First-principles data

[optB88-vdW] 1T-HfS2 (P-3m1): volume = 22.3 Å³/atom
[DFT-PBE] Sn3Si5 (P-43m): volume = 25.8 Å³/atom
[rev-vdW-DF2] Ga3N2Sb (P3m1), +0.75% biaxial strain parallel to (0001): volume = 16.8 Å³/atom
[SevenNet-0+D3(BJ) (machine-learned potential)] MgSn5O6 (P4mm), -0.8% biaxial strain parallel to (001): volume = 17.2 Å³/atom
[MACE-MPA-0 (machine-learned potential)] Ga7AlN8 (P3m1), -1% biaxial strain parallel to (0001): volume = 11.4 Å³/atom
[DFT-PBE] Sc6Ni7Tl8Ga8 (Fm-3m): volume = 18.2 Å³/atom
[PET-MAD-S 1.6 (machine-learned potential)] GeSi4C5 (Cm): volume = 10.7 Å³/atom
[WC] Pt (Fm-3m): volume = 15.2 Å³/atom; vs measured: volume = 15.09 Å³/atom (diffraction)
[DFT-PBE] fluorite TiO2: volume = 9.4 Å³/atom; vs measured: TiO2 (P42/mnm): volume = 10.39 Å³/atom (300 K, diffraction)
[PW91] Na2S (P63/mmc): volume = 20.9 Å³/atom; vs measured: Na2S (Fm-3m): volume = 23.39 Å³/atom (diffraction)
[GFN1-xTB (tight binding)] GeC5Si2 (Cm): volume = 9.9 Å³/atom
[DFT (r2SCAN)] LiHgSi12 (P6/mmm): volume = 29.0 Å³/atom
[DFT-PBEsol] BeZnSe2 (P3m1): volume = 19.6 Å³/atom
[DFT-PBEsol] BaLi4La (F-43m): volume = 28.6 Å³/atom
[DFT (LDA)] ZrCl3 (P63/mcm), -0.8% biaxial strain parallel to (0001): volume = 23.4 Å³/atom; vs measured: unstrained ZrCl3 (C2/m): volume = 40.84 Å³/atom (diffraction)
[DFT-PBEsol] B20 CoSi (P213): volume = 10.6 Å³/atom